Computed values

## ordered Cd$_{0.25}$Zn$_{0.75}$S$_{0.75}$Se$_{0.25}$ (Cm), +1.6% biaxial strain in (001), no Poisson relaxation
LDA results
CBM effective mass: 0.11 mₑ

## B$_{2}$NSb (P$\bar{6}$m2)
PET-OMat-S (machine-learned potential) results
remark: doubtful: it includes the strain energy of another functional's geometry
ΔH$_{f}$: 1.62 eV/atom

## α-AlH$_{3}$, -2.4% biaxial strain in (0001), no Poisson relaxation
GW (G₀W₀@PBE) results
calculated band-gap energy: 4.46 eV
measured: unstrained AlH3 (R-3c): optical gap = 3.72 eV (powder, UV-vis diffuse reflectance absorption edge)

## HfCrAlC (P63mc)
PET-OMat-S (machine-learned potential) results
remark: without LO-TO splitting
highest optical phonon frequency at Γ: 624 cm⁻¹

## BP (P6$_{3}$/mmc)
LDA results
average volume per atom: 15.5 A^3/atom
measured: BP (F-43m): volume = 11.68 Å³/atom (diffraction)

## BiInO$_{2}$S (I4mm)
HSE06 results
calculated band-gap energy: 1.09 eV

## KLiNb2O6 (R32), at 12 GPa
PBE results
calculated direct band gap: 2.226 eV

## ordered Ge$_{0.625}$Si$_{0.375}$ (Pmm2), uniaxial [100] strain of -0.75%
HSE06@PBE results
calculated direct band gap: 1.122 eV

## Cu2SSe (P3m1)
PW91 results
mean density of states in a window of roughly ±0.4 eV centred on E$_{F}$: 0.350 states/eV per atom

## Zn$_{3}$O$_{4}$ (Fd$\bar{3}$m)
PBE results
mean density of states in a window of roughly ±0.4 eV centred on E$_{F}$: 0.816 states/eV per atom

## Nd2NiSi3 (P-6m2)
PW91 results
mean density of states in a window of roughly ±0.2 eV centred on E$_{F}$: 4.950 states/eV per atom
spin polarization around the Fermi energy: 84.27 %
maximum atom-resolved spin moment: 3.159 Bohr magnetons

## WMoRu2Co4 (Amm2), +3% biaxial strain in the (001) plane, other dimensions held
PBEsol results
nearest-neighbor distance averaged over all atoms: 2.546 Å
minimum first-shell distance around Co: 2.534 Å
longest Co–neighbour distance in the first coordination sphere: 2.697 Å

## Hf3Zr3N4 (C2/m), -1.5% uniaxial strain along [001]
PET-OMAD-S (machine-learned potential) results
average volume per atom: 13.8 A^3/atom

## D03 Fe$_{3}$Ga (Fm$\bar{3}$m), fixed Fe$_{3}$Si cell
PBEsol results
total magnetic moment per atom: 1.43 μ_B/atom

## ilmenite-type MgSnO3 (R-3)
rigid-ion Morse (force field) results
Voigt–Reuss–Hill shear modulus: 68.83 GPa
polycrystalline Young's modulus (Hill): 179.1 GPa
elastic modulus C$_{11}$: 286.3 GPa
elastic modulus C$_{12}$: 115.6 GPa
elastic modulus C$_{13}$: 84.18 GPa
elastic modulus C$_{33}$: 225.6 GPa

## AlB2-type TaB2 (P6/mmm), +3.38% shear strain between [11-20] and [1-100]
PBE results
calculated band-gap energy: 0.00 eV
measured: unstrained TaB2 (P6/mmm): band gap = 0 eV (metallic, no gap)